First-principles data

SiC (space group P3m1), B substituting for C (site 2 of 5), 1 in 20 / PET-OMAD-S+D3(BJ) (machine-learned potential) / ΔE_sub: 2.06 eV
monoclinic ordered W0.5Mo0.5SSe (space group Cm), 2D sheet, 1L nanosheet / HSE06@PBE / calculated minimum direct energy gap: 2.269 eV; vs expt.: W0.5Mo0.5SSe (alloy, P63/mmc): optical gap = 1.74 eV (nanostructure, UV-Vis absorbance)